Simulation summary

When Li3VS3Te (space group R3m) is calculated with DFT (PBEsol), the static dielectric constant is 5.
When Mn2ZrCSi (space group Cmcm) (spins ferromagnetic) is calculated with r2SCAN meta-GGA, the density of states within about 0.4 eV of the Fermi level is 0.548 states/eV per atom, the spin polarisation near the Fermi level is 12.85 % and the largest spin moment on one atom is 1.898 μB.
When Pt5Yb (space group Cm, monoclinic) (under biaxial strain of -2% in the (001) plane) is calculated with r2SCAN meta-GGA, the density of states within about 0.2 eV of the Fermi level is 0.769 states/eV per atom.
We ran rev-vdW-DF2 on SnGe5N8 (space group F-43m, cubic) (constrained to the SnSi5N8 lattice) and found that its mean electron effective mass is 0.41 m_e.
When GaV3O8 (space group Cm, monoclinic) (spin-paired calculation) is calculated with r2SCAN meta-GGA, the energy relative to the ferromagnetic start is 166.9 meV per V atom.
We ran DFT-LDA on GaIn3Se4 (space group P3m1, trigonal) (remark: doubtful: the gap is so narrow that the bands may be inverted) and found that its mean electron effective mass is 0.06 m_e.
When ZrPbAl2O6 (space group R3, rhombohedral) is calculated with DFT (PBEsol), the onset of strong absorption (10 per μm) is 3.569 eV, the reflectance at 589 nm is 17.59 %, the refractive index at 589 nm is 2.445, the extinction coefficient at 589 nm is 0.000, the refractive index at 193 nm is 2.635 and the extinction coefficient at 193 nm is 1.682.
When Ag3CuLaSi2 (space group Amm2, orthorhombic) is calculated with N12 (remark: doubtful: it includes the strain energy of another functional's geometry), the formation energy is -0.4 eV/atom.
When chalcopyrite copper aluminum diselenide (under uniaxial strain of +1% in the [001] direction) is calculated with r2SCAN meta-GGA, the volume is 22 Å³/atom. In the lab, unstrained CuAlSe2 (I-42d) shows a volume of 21.54 Å³/atom (diffraction).
When FeNaSb2O6 (space group R3, rhombohedral) is calculated with PET-OMat-S (machine-learned potential) (remark: not the ground state; without LO-TO splitting), the highest zone-center phonon frequency is 665 cm-1.
We ran DFT-LDA on InCu2Sb (space group P4/mmm) and found that its formation energy is 0.3 eV/atom.
We ran DFT (PBEsol) on tristrontium aluminate (space group R-3c, rhombohedral) and found that its elastic constant C33 is 98.31 GPa, its elastic constant C44 is 10.46 GPa, its Poisson's ratio (Hill average) is 0.368, its longitudinal speed of sound in a polycrystal is 4.962 km/s, its transverse speed of sound in a polycrystal is 2.265 km/s and its elastic Debye temperature is 308.1 K.